Simulation summary

We ran GGA-PBEsol on CHfNTi₃ [Amm2, no. 38] and found that its longest distance from C to its first shell of neighbours is 2.236 Å.
When ScIrSi3 [I4mm] (on the lattice of LaIrSi3) is calculated with GGA-PBEsol, the mean distance to the nearest neighbour is 2.498 Å and the mean distance from the Sc site to its 17 nearest neighbours is 3.256 Å.
When Hf₈N₅ [P-4m2, no. 115] is calculated with PET-OMat-S (machine-learned potential) (remark: without LO-TO splitting), the highest zone-center phonon frequency is 551 cm⁻¹.
When BN [P-6m2, no. 187] is calculated with non-SCC DFTB (tight binding), the volume is 7.7 Å³ per atom. Measurements on BN (F-43m) find a volume of 5.91 Å³/atom (diffraction).